Simulation summary

PBEsol gives Zn3S2Te (P3m1) (remark: doubtful: the gap is so narrow that the bands may be inverted) a mean electron mass of 0.11 m_e.

r2SCAN predicts that ordered AlAs0.75Sb0.25 (R3m) (lattice fixed to that of Ga4As3Sb) has a calculated band gap of 0.96 eV.

Tersoff (force field) predicts that GeSi5 (Imm2) (+2% strain applied along the [001] axis) has a volume of 20.6 Å³/atom.

AM05 gives MgHgSi2As4 (I-4) a hole mass (harmonic mean over directions) of 0.171 m_e.

AM05 predicts that LiZn2GaAl (I-4m2) has an energy of formation of -0.02 eV/atom.

r2SCAN predicts that Al4Se3Po2 (C2/m) has a calculated band gap of 0.00 eV.

rVV10 predicts that Fe2Ga2S5 (P-3m1) (+2.4% uniaxial strain along [11-20], other dimensions held) (remark: not the ground state; without LO-TO splitting) has a top optical phonon of 368 cm-1.

r2SCAN gives Ag2ZnSiO4 (I-42m) a density of 6.055 g/cm³, a mean distance to the nearest neighbour of 1.860 Å, a lattice constant a of 4.324 Å, a lattice constant c of 10.95 Å and a mean distance from the O site to its 4 nearest neighbours of 2.081 Å.

HSE06 gives Sr9Te2Se (C2/m) (on the lattice of Ba9Te2Se) a calculated band gap of 0.00 eV.

WC predicts that ErPtBi (F-43m) ((001) plane strained biaxially by -1%) has a calculated band gap of 0.00 eV.

SevenNet-l3i5 (machine-learned potential) predicts that HfCuGa (P-6m2) has a volume of 16.4 Å³/atom.

LDA gives PbS2 (Fd-3m) a calculated smallest direct gap of 0.381 eV.

WC predicts that HgAlSeI (P3m1) has a mean electron mass of 0.21 m_e.

HSE06+D3(BJ) gives BiSbSe2Te (P21/m) (at p = 3 GPa) a volume of 26.5 Å³/atom.

PBEsol gives LiCdSBr (P3m1) an elastic constant C33 of 45.25 GPa, an elastic constant C44 of 8.40 GPa, a Poisson's ratio (Hill average) of 0.363, a longitudinal speed of sound in a polycrystal of 3.644 km/s, a transverse speed of sound in a polycrystal of 1.692 km/s and an elastic Debye temperature of 194.2 K.

HSE06 predicts that CuMg2AlS4 (I-4) has a calculated band gap of 3.47 eV.

LDA predicts that TiAl3-type NbGa3 (+1.6% strain applied along the [001] axis) has a density of states within about 0.2 eV of the Fermi level of 0.176 states/eV per atom and a mean Fermi velocity of 3.434 10⁵ m/s.

rVV10 gives HfMoS3Te (P3m1) a bulk modulus of 39 GPa.

PBEsol predicts that FePt2Zn (P4/mmm) (remark: without LO-TO splitting) has a top optical phonon of 263 cm-1.

PET-MAD-S 1.6+D3(BJ) (machine-learned potential) gives KRb2VO4 (I-42m) (at p = 2.5 GPa) a volume of 18.8 Å³/atom.

r2SCAN gives YAlPAs (P3m1) a density of 3.423 g/cm³, a mean distance to the nearest neighbour of 2.498 Å, a lattice constant a of 4.193 Å, a lattice constant c of 14.13 Å and a mean distance from the Y site to its 4 nearest neighbours of 2.707 Å.

r2SCAN predicts that LuCoSi (P4/nmm) has an elastic constant C33 of 136.3 GPa, an elastic constant C44 of 76.49 GPa, a Poisson's ratio (Hill average) of 0.229, a longitudinal speed of sound in a polycrystal of 4.876 km/s, a transverse speed of sound in a polycrystal of 2.892 km/s and an elastic Debye temperature of 376.9 K.

r2SCAN predicts that ordered Sc0.2Ga0.8N (I4/m) has a mean electron mass of 0.30 m_e.

HSE06 predicts that ScPtPdIn (F-43m) (remark: without LO-TO splitting) has a top optical phonon of 218 cm-1.

SCAN gives K4GaI5 (I4) a mean electron mass of 0.54 m_e.

PET-OMAD-S (machine-learned potential) gives LuMoO4Br (P-1) (remark: without LO-TO splitting) a top optical phonon of 913 cm-1.

HSE06+D3 predicts that Hf2PtS6 (P-3m1) (+1% strain applied along the [11-20] axis) has a mean transverse strain of -0.211 %.

r2SCAN predicts that TiTaC (R3m) has an energy of formation of -0.69 eV/atom.

PBEsol gives Fe2AlSi (P4/mmm) a bulk modulus of 227 GPa.

SOGGA gives CsNa2As (Fm-3m) (remark: without LO-TO splitting) a top optical phonon of 138 cm-1.

PBEsol predicts that CaO3 (Aea2) has an energy of formation of -1.50 eV/atom.

HSE06+BSE predicts that anatase (TiO2) has a binding energy of the lowest direct exciton of 0.357 eV, an energy of the lowest bright exciton of 3.620 eV and a refractive index at 589 nm with excitons of 2.577. Experimentally, it has a refractive index of 2.55 (anatase, visible). Experimentally, TiO2 (I41/amd) has an exciton binding of 0.18 eV (for the direct exciton, relative to the direct gap, at 20 K, by photoemission and ellipsometry, on an n-doped single crystal).